{"formula": "KNaLi2Be4Sb4", "sg": "C2/m, no. 12", "xc": "r2SCAN", "remark": "doubtful: this method may have relaxed the cell to another structure than the given one", "mean electronic relative permittivity": 9.200}
{"formula": "CsK2InCl6", "sg": "R-3, no. 148", "xc": "BLYP", "mean electronic relative permittivity": 2.421, "long-wavelength refractive index (mean over directions)": 1.556, "birefringence (extraordinary less ordinary index)": 0.018}
{"formula": "NaICl2", "sg": "C2/c, no. 15", "xc": "r²SCAN+D4", "mean electronic relative permittivity": 3.392, "long-wavelength refractive index (mean over directions)": 1.842}
{"formula": "Sr2CaMgO4", "sg": "Cmmm, no. 65", "xc": "LDA", "mean electronic relative permittivity": 3.880, "long-wavelength refractive index (mean over directions)": 1.970}
{"formula": "Ra4AsP3H4", "sg": "R3m, no. 160", "xc": "r2SCAN", "remark": "doubtful", "mean electronic relative permittivity": 5.666, "long-wavelength refractive index (mean over directions)": 2.380}
{"formula": "TlSbF6", "sg": "C2/m, no. 12", "xc": "PBEsol", "mean electronic relative permittivity": 2.266, "long-wavelength refractive index (mean over directions)": 1.505}
{"formula": "Si2GeS6", "sg": "Fdd2, no. 43", "xc": "PBEsol", "mean electronic relative permittivity": 4.643, "long-wavelength refractive index (mean over directions)": 2.155}
{"formula": "NaInSe2", "sg": "P-3m1", "xc": "PBEsol", "remark": "doubtful", "mean electronic relative permittivity": 7.701, "long-wavelength refractive index (mean over directions)": 2.775}
{"formula": "CsMgSbBr6", "sg": "P312", "case": "at 1.5 GPa", "xc": "PBEsol", "mean electronic relative permittivity": 3.810, "long-wavelength refractive index (mean over directions)": 1.952, "birefringence (extraordinary less ordinary index)": -0.165}
{"formula": "Rb2PdAs2", "sg": "Cmcm", "xc": "r2SCAN", "remark": "doubtful", "mean electronic relative permittivity": 6.757, "long-wavelength refractive index (mean over directions)": 2.599}
{"formula": "Cs3KLi2P2", "sg": "Pm", "xc": "SOGGA11", "mean electronic relative permittivity": 4.970, "long-wavelength refractive index (mean over directions)": 2.229}
{"formula": "2H-ScCuO2", "sg": "P63/mmc", "xc": "LDA+U", "mean electronic relative permittivity": 5.301, "long-wavelength refractive index (mean over directions)": 2.302, "birefringence (extraordinary less ordinary index)": -0.113}
{"formula": "Ag3GaP2O8", "sg": "C2/m, no. 12", "case": "at the lattice parameters of Na3GaP2O8", "xc": "PBEsol", "mean electronic relative permittivity": 4.155, "long-wavelength refractive index (mean over directions)": 2.038}
{"formula": "3R-CuAlO2", "xc": "PBEsol", "mean electronic relative permittivity": 5.737, "long-wavelength refractive index (mean over directions)": 2.395, "birefringence (extraordinary less ordinary index)": -0.361, "experimental value": "electronic permittivity 5.1 (single crystal, in the basal plane, fit to refractive-index dispersion from interference fringes)"}
{"formula": "Cs2SrSnTe4", "sg": "I-42m, no. 121", "xc": "PBEsol", "remark": "doubtful", "mean electronic relative permittivity": 6.412, "long-wavelength refractive index (mean over directions)": 2.532}
{"formula": "BaCdSnO4", "sg": "Pmc2_1, no. 26", "xc": "AM05", "mean electronic relative permittivity": 4.396, "long-wavelength refractive index (mean over directions)": 2.097}
{"formula": "KBaAs", "sg": "F-43m, no. 216", "xc": "PBEsol", "remark": "doubtful", "mean electronic relative permittivity": 6.324, "long-wavelength refractive index (mean over directions)": 2.515}
{"formula": "Cs2AsBr5", "sg": "I4mm, no. 107", "xc": "BLYP", "mean electronic relative permittivity": 2.945, "long-wavelength refractive index (mean over directions)": 1.716, "birefringence (extraordinary less ordinary index)": -0.156}
{"formula": "MgCN2", "sg": "R-3m, no. 166", "case": "strained +1.5% in shear between [11-20] and [1-100]", "xc": "LDA", "mean electronic relative permittivity": 3.363, "long-wavelength refractive index (mean over directions)": 1.834}
{"formula": "LiScPb2O6", "sg": "R3, no. 146", "case": "uniaxially strained by +1.6% along [11-20]", "xc": "PBEsol", "remark": "doubtful", "mean electronic relative permittivity": 6.322, "long-wavelength refractive index (mean over directions)": 2.514}
{"formula": "BiCuO2", "sg": "P6_3/mmc, no. 194", "xc": "PBEsol", "remark": "doubtful", "mean electronic relative permittivity": 6.955, "long-wavelength refractive index (mean over directions)": 2.637}
{"formula": "PbHg2MgTe4", "sg": "I-4, no. 82", "xc": "PBEsol", "mean electronic relative permittivity": 10.22, "long-wavelength refractive index (mean over directions)": 3.197}
{"formula": "Sr2Sn4TeS5", "sg": "C2, no. 5", "xc": "PBEsol", "remark": "doubtful: the cells may differ in a second way, such as a distortion that only some of them made, so their differences needn't come from the stated change", "mean electronic relative permittivity": 17.21}
{"formula": "SrGa2B2O7", "sg": "R32, no. 155", "xc": "PBEsol", "mean electronic relative permittivity": 2.700, "long-wavelength refractive index (mean over directions)": 1.643, "birefringence (extraordinary less ordinary index)": -0.046}
{"formula": "PbZn3SSe3", "sg": "P3m1, no. 156", "xc": "PBEsol", "remark": "doubtful", "mean electronic relative permittivity": 8.078, "long-wavelength refractive index (mean over directions)": 2.842}
{"formula": "CaAl2Te4", "sg": "P4/nbm", "case": "-0.5% biaxial strain in the (001) plane", "xc": "PBEsol", "remark": "doubtful", "mean electronic relative permittivity": 8.864, "long-wavelength refractive index (mean over directions)": 2.977}
{"formula": "Lu2VAsO8", "sg": "I-4m2, no. 119", "xc": "PBEsol", "mean electronic relative permittivity": 4.112, "long-wavelength refractive index (mean over directions)": 2.028, "birefringence (extraordinary less ordinary index)": 0.178}
{"formula": "Mg2LiInSe4", "sg": "Cm, no. 8", "xc": "PBEsol", "remark": "doubtful", "mean electronic relative permittivity": 5.521, "long-wavelength refractive index (mean over directions)": 2.350}
{"formula": "ordered ZnSe0.2Te0.8", "sg": "I-4, no. 82", "xc": "PBEsol", "remark": "doubtful", "mean electronic relative permittivity": 8.814, "mean lattice thermal conductivity at 300 K [W/(m K)]": 11.71, "lattice thermal conductivity across the c axis at 300 K [W/(m K)]": 11.57, "lattice thermal conductivity along the c axis at 300 K [W/(m K)]": 12.01, "mean lattice thermal conductivity at 300 K with a single isotope of each element [W/(m K)]": 12.01, "long-wavelength refractive index (mean over directions)": 2.969}
{"formula": "Ba2Ag2O3", "sg": "C2/m, no. 12", "xc": "r²SCAN+D4", "mean electronic relative permittivity": 4.244, "long-wavelength refractive index (mean over directions)": 2.060}
{"formula": "CsMgCuSe2", "sg": "Cmme", "xc": "PBEsol", "mean electronic relative permittivity": 5.119, "long-wavelength refractive index (mean over directions)": 2.262}
{"formula": "Cs2Rb2BeAsP", "sg": "R3m", "xc": "PBEsol", "remark": "doubtful", "mean electronic relative permittivity": 4.957, "long-wavelength refractive index (mean over directions)": 2.226}